optB88-vdW run on MgC₂ (space group P6/mmm), at the lattice parameters of MgB₂ finished: near-Fermi-level density of states (DOS, window half-width ≈ 0.2 eV) = 0.442 states/eV per atom, ⟨v_F⟩ = 7.252 10⁵ m/s
r2SCAN+rVV10 run on TaFe₄Pd (space group F4̄3m) finished: near-Fermi-level density of states (DOS, window half-width ≈ 0.2 eV) = 0.542 states/eV per atom, DOS spin polarization near E_F = -25.31 %, largest local spin magnetic moment μ_spin = 2.565 Bohr magnetons
TM run on alpha-TiPd finished: near-Fermi-level density of states (DOS, window half-width ≈ 0.2 eV) = 1.171 states/eV per atom, ⟨v_F⟩ = 3.040 10⁵ m/s
HISS+SOC run on WRu₃ (space group Pmm2) finished: near-Fermi-level density of states (DOS, window half-width ≈ 0.2 eV) = 0.620 states/eV per atom, ⟨v_F⟩ = 5.520 10⁵ m/s
N12 run on CaRu₂Ge₂ (space group I4/mmm) finished: near-Fermi-level density of states (DOS, window half-width ≈ 0.2 eV) = 0.443 states/eV per atom
TM run on ZnAlB4 (space group P6/mmm) finished: near-Fermi-level density of states (DOS, window half-width ≈ 0.2 eV) = 0.131 states/eV per atom
GGA-PBEsol run on Hf2MoCu (space group Fm-3m) finished: near-Fermi-level density of states (DOS, window half-width ≈ 0.2 eV) = 0.701 states/eV per atom, ⟨v_F⟩ = 4.138 10⁵ m/s, G_VRH = 64.24 GPa, VRH-averaged elastic modulus E = 170.2 GPa, elastic tensor component C11 = 226.8 GPa, elastic tensor component C12 = 129.2 GPa
HSE run on Sc₃Pd₂Ni (space group P4/mmm), uniaxial strain ε = -3% along [110] finished: near-Fermi-level density of states (DOS, window half-width ≈ 0.2 eV) = 0.488 states/eV per atom, uniaxial normal stress (compression negative) = -3.987 GPa
GGA-PBEsol run on CaZnAg₄ (space group F4̄3m), at the lattice parameters of CaMgAg₄ finished: near-Fermi-level density of states (DOS, window half-width ≈ 0.2 eV) = 0.506 states/eV per atom, Drude plasma energy ħω_p averaged over directions = 5.586 eV, mean ρ_0 × λ over crystal directions = 11.72 10⁻¹⁶ Ω m²
GGA-PBEsol run on D03 Fe₃Ge, uniaxial strain ε = -1.2% along [111] finished: near-Fermi-level density of states (DOS, window half-width ≈ 0.2 eV) = 0.762 states/eV per atom, ⟨v_F⟩ = 2.659 10⁵ m/s, DOS spin polarization near E_F = -17.64 %, largest local spin magnetic moment μ_spin = 2.554 Bohr magnetons, E_strained − E_unstrained = 1.888 meV/atom, uniaxial normal stress (compression negative) = -4.663 GPa [observed: unstrained Fe3Ge (Pm-3m): ordered moment = 2.2 μB (for Fe, magnetization and Mossbauer spectroscopy)]
WC run on YAuAgAl (space group F-43m), on the lattice of YAuAgIn finished: near-Fermi-level density of states (DOS, window half-width ≈ 0.2 eV) = 0.411 states/eV per atom, ⟨v_F⟩ = 6.825 10⁵ m/s
PBEsol+SOC run on Mo₂IrNi (space group Cmmm) finished: near-Fermi-level density of states (DOS, window half-width ≈ 0.2 eV) = 0.832 states/eV per atom
HSE run on Y3Au2 (space group Cmmm) finished: near-Fermi-level density of states (DOS, window half-width ≈ 0.2 eV) = 0.728 states/eV per atom
rSCAN run on Ca₂IrB (space group R3m) finished: near-Fermi-level density of states (DOS, window half-width ≈ 0.2 eV) = 0.541 states/eV per atom
rVV10 run on 1T-TaS2 (space group P-3m1), +1.2% uniaxial strain along [11-20] finished: near-Fermi-level density of states (DOS, window half-width ≈ 0.2 eV) = 0.565 states/eV per atom, ⟨v_F⟩ = 4.791 10⁵ m/s, E_strained − E_unstrained = 1.298 meV/atom, uniaxial normal stress (compression negative) = 1.632 GPa
GGA-PBEsol run on V₂GeSi₃ (space group Amm2) finished: near-Fermi-level density of states (DOS, window half-width ≈ 0.2 eV) = 0.414 states/eV per atom, G_VRH = 132.9 GPa, VRH-averaged elastic modulus E = 318.1 GPa, Drude plasma energy ħω_p averaged over directions = 4.685 eV, mean ρ_0 × λ over crystal directions = 11.93 10⁻¹⁶ Ω m², Poisson's ratio (Voigt–Reuss–Hill average) = 0.197
DFT-LDA run on Ir₂Rh (space group Immm) finished: near-Fermi-level density of states (DOS, window half-width ≈ 0.2 eV) = 0.941 states/eV per atom, ⟨v_F⟩ = 5.805 10⁵ m/s
r²SCAN run on RuPtO₄ (space group Cmmm), (001) biaxial strain, ε = -2.4% finished: near-Fermi-level density of states (DOS, window half-width ≈ 0.2 eV) = 0.611 states/eV per atom, E_strained − E_unstrained = 17.28 meV/atom, avg. in-plane stress (+ = tension) = -11.12 GPa
SCAN run on Pd2AuCu3 (space group P4/mmm) finished: near-Fermi-level density of states (DOS, window half-width ≈ 0.2 eV) = 0.249 states/eV per atom
MS0 run on Y₂ZnIn (space group P4/mmm), uniaxial strain ε = +2.4% along [001] finished: near-Fermi-level density of states (DOS, window half-width ≈ 0.2 eV) = 0.688 states/eV per atom, ⟨v_F⟩ = 3.645 10⁵ m/s, E_strained − E_unstrained = 2.370 meV/atom, uniaxial normal stress (compression negative) = 1.417 GPa
GAM run on SrAuZnGa2 (space group I-4m2) finished: near-Fermi-level density of states (DOS, window half-width ≈ 0.2 eV) = 0.480 states/eV per atom
PBEsol+SOC run on FePtNi (space group I4mm) finished: near-Fermi-level density of states (DOS, window half-width ≈ 0.2 eV) = 0.877 states/eV per atom, largest local spin magnetic moment μ_spin = 2.807 Bohr magnetons, maximum on-site orbital magnetic moment (absolute value) = 0.060 Bohr magnetons
MS1 run on TaRu3B (space group Pm-3m) finished: near-Fermi-level density of states (DOS, window half-width ≈ 0.2 eV) = 0.248 states/eV per atom
HSE run on MoRu (space group P6̄m2) finished: near-Fermi-level density of states (DOS, window half-width ≈ 0.2 eV) = 0.627 states/eV per atom, ⟨v_F⟩ = 6.740 10⁵ m/s
DFT-LDA run on Pt5GaP (space group P4/mmm), -4.5% uniaxial strain along [110], other dimensions held finished: near-Fermi-level density of states (DOS, window half-width ≈ 0.2 eV) = 0.188 states/eV per atom
optB88-vdW run on Y₅N₄ (space group R3̄m) finished: near-Fermi-level density of states (DOS, window half-width ≈ 0.2 eV) = 0.273 states/eV per atom
HSE12s run on NbCo₅ (space group Cmmm) (remark: doubtful: the cell isn't fully relaxed) finished: near-Fermi-level density of states (DOS, window half-width ≈ 0.2 eV) = 0.424 states/eV per atom, DOS spin polarization near E_F = 4.73 %, largest local spin magnetic moment μ_spin = 2.515 Bohr magnetons
HSE run on VW₃ (space group Immm), at the lattice parameters of TaW₃ finished: near-Fermi-level density of states (DOS, window half-width ≈ 0.2 eV) = 0.333 states/eV per atom, ⟨v_F⟩ = 7.304 10⁵ m/s
r2SCAN+rVV10 run on Mn₂B₂Si (space group Cmmm), (001) biaxial strain, ε = -1.6% finished: near-Fermi-level density of states (DOS, window half-width ≈ 0.2 eV) = 0.361 states/eV per atom, E_strained − E_unstrained = 9.605 meV/atom, avg. in-plane stress (+ = tension) = -11.72 GPa
rev-vdW-DF2 run on Sr₂Pt₂Sn (space group Immm) finished: near-Fermi-level density of states (DOS, window half-width ≈ 0.2 eV) = 0.562 states/eV per atom
HSE run on PdAu2Zn2 (space group R-3m), -0.5% biaxial strain in the (0001) plane finished: near-Fermi-level density of states (DOS, window half-width ≈ 0.2 eV) = 0.178 states/eV per atom, E_strained − E_unstrained = 0.605 meV/atom, avg. in-plane stress (+ = tension) = -1.166 GPa
rSCAN run on MgTaSb (space group P4/nmm), at the lattice parameters of MgHfSb finished: near-Fermi-level density of states (DOS, window half-width ≈ 0.2 eV) = 0.678 states/eV per atom